Crystal  Symmetry  Theory  Theoretical E_gap [eV]  expt.
Rh2PtIn3  No. 71  r²SCAN  0.00  -
AgCdGaTe3  Cm  HSEsol  0.71  -
Hf18Si11N22  P-62m  r²SCAN  0.00  -
Pt2Se3S  No. 164  HSE06  0.32  -
Rb3PO4  Pmmn  HSE06  5.55  -
Zn5SnS6  No. 12  r2SCAN+rVV10  1.96  -
SrTeO3 (strontium tellurite)  No. 14  HSE06  4.95  -
SrHgS2  No. 166  HSE06  3.17  -
Zr3Ir  No. 123  r²SCAN  0.00  Zr3Ir (I-42m): band gap = 0 eV (a metal, no gap)
Ti8Sn15TeO48  Cmm2  HSE06  2.37  -
V2Mo2O11  No. 1  HSE06  2.54  -
NaSrSb  No. 189  HSE06  1.58  -
Ba2Ni2CuN2  Cmce  r²SCAN  0.00  -
YCo  R-3m  r²SCAN  0.00  -
NiGeTe  No. 198  r²SCAN  0.00  -
Al3ReO6  No. 148  r²SCAN  0.38  -
GeSi4Br2  No. 164  r2SCAN+D4  0.78  -
La5Ge3  No. 193  r²SCAN  0.00  band gap = 0 eV (metallic, no gap)
CsCuTe  No. 129  HSE06+D3  1.11  -
Cs2Mn4Se5  I4/m  HSE06  3.27  -
LiSi6N4  No. 1  HSE06  1.14  -
MgMoO4 (magnesium molybdate)  No. 148  HSE06  5.27  MgMoO4 (C2/m): optical gap = 4.97 eV (the energy at which the edge's Urbach tails converge, from 100 to 500 K, by optical absorption, on a single crystal)
Cs2BeAlTiO4(AsO4)  No. 7  HSE06  5.25  -
Pt2Al  No. 62  r²SCAN  0.00  -